DFT results

- Ba3Sr3Pb2SbGe3 (C2), +2% biaxial strain in the (010) plane: HSE density of states within about 0.4 eV of the Fermi level 0.445 states/eV per atom
- TaTiZr4N6 (Amm2, no. 38), -2% biaxial strain in the (100) plane: r²SCAN density of states within about 0.4 eV of the Fermi level 0.338 states/eV per atom, energy relative to the unstrained cell 18.25 meV/atom, mean in-plane stress, positive in tension -12.90 GPa
- 4Hb-TaS2 (P63/mmc), +3% uniaxial strain along [1-100]: DFT-LDA density of states within about 0.4 eV of the Fermi level 0.521 states/eV per atom, energy relative to the unstrained cell 8.851 meV/atom, uniaxial stress, positive in tension 5.321 GPa
- MoHf4Se8Te2 (P3m1, no. 156): rev-vdW-DF2 density of states within about 0.4 eV of the Fermi level 0.359 states/eV per atom
- Ir2FeIn (P4/mmm, no. 123), P4/mmm order with 33% unlike pairs: r²SCAN density of states within about 0.4 eV of the Fermi level 0.586 states/eV per atom, spin polarisation near the Fermi level 4.35 %, largest spin moment on one atom 3.214 μB
- Ge4Si5C3 (Cm, no. 8): DFT-LDA density of states within about 0.4 eV of the Fermi level 0.289 states/eV per atom
- Nb5BaO8 (P4/m, no. 83), +1.5% biaxial strain in the (001) plane, other dimensions held: HSE density of states within about 0.4 eV of the Fermi level 0.132 states/eV per atom, energy relative to the unstrained cell 7.554 meV/atom, mean in-plane stress, positive in tension 5.955 GPa
- AlIn5P3Sb3 (Amm2, no. 38), on the lattice of In5AlAs3Sb3: GGA-PBEsol (remark: doubtful: a control may not isolate what it is meant to, or may not be quite as described) density of states within about 0.4 eV of the Fermi level 0.390 states/eV per atom
- AgAu2Al3In (Amm2): mBEEF density of states within about 0.4 eV of the Fermi level 0.366 states/eV per atom
- Ti2P (Pnma, no. 62): DFT-LDA density of states within about 0.4 eV of the Fermi level 0.828 states/eV per atom
- AgMg2O6I (R3, no. 146), R3 order with 62% unlike pairs: TASK density of states within about 0.4 eV of the Fermi level 0.213 states/eV per atom
- PtSSe (P3m1, no. 156), at 3 GPa: rev-vdW-DF2 density of states within about 0.4 eV of the Fermi level 0.265 states/eV per atom
- ZrW3S6Te2 (Imm2, no. 44): HSE06+D3(BJ) density of states within about 0.4 eV of the Fermi level 0.233 states/eV per atom
- Ni5Co4Fe3 (Pmm2, no. 25): DFT-LDA density of states within about 0.4 eV of the Fermi level 1.085 states/eV per atom, spin polarisation near the Fermi level -22.06 %, largest spin moment on one atom 2.599 μB
- C12H12Br4CuN2 (P-1, no. 2), -0.8% biaxial strain in the (100) plane: r²SCAN+rVV10 (remark: doubtful: a missing or small moment may come from starting with too little spin, or none) density of states within about 0.4 eV of the Fermi level 0.087 states/eV per atom
- spinel Ti2ZnO4, +2% biaxial strain in the (111) plane, other dimensions held: GGA-PBEsol density of states within about 0.4 eV of the Fermi level 0.587 states/eV per atom, energy relative to the unstrained cell 10.18 meV/atom, mean in-plane stress, positive in tension 7.766 GPa
- Al6Sc2AsP3 (Amm2, no. 38): WC density of states within about 0.4 eV of the Fermi level 0.320 states/eV per atom
- WCu2S5 (C2/m, no. 12): GGA-PBEsol density of states within about 0.4 eV of the Fermi level 0.446 states/eV per atom
- Sn3CGe2 (P-4m2, no. 115), +1.5% uniaxial strain along [001]: GGA-PBEsol density of states within about 0.4 eV of the Fermi level 0.177 states/eV per atom, energy relative to the unstrained cell 0.992 meV/atom, uniaxial stress, positive in tension 1.045 GPa
- CaPd4O8 (R-3m), -1.5% biaxial strain in the (0001) plane: r²SCAN (remark: doubtful: the average over energy may be far from the value at the Fermi level itself, and can even change the other way) density of states within about 0.4 eV of the Fermi level 0.777 states/eV per atom
- La2CuO4 (Cmce): AM05 density of states within about 0.4 eV of the Fermi level 0.167 states/eV per atom
- Al6Ni4CoIr (I4mm, no. 107): HSEsol density of states within about 0.4 eV of the Fermi level 0.302 states/eV per atom
- VMoNi12In2 (I4/mmm): r²SCAN density of states within about 0.4 eV of the Fermi level 0.737 states/eV per atom
- V2MgO4 (Cmcm, no. 63): r²SCAN density of states within about 0.4 eV of the Fermi level 0.557 states/eV per atom, spin polarisation near the Fermi level 95.65 %, largest spin moment on one atom 1.861 μB; vs experiment: V2MgO4 (tetragonally distorted spinel, I-4m2): ordered moment 0.47 μB (for V, neutron diffraction)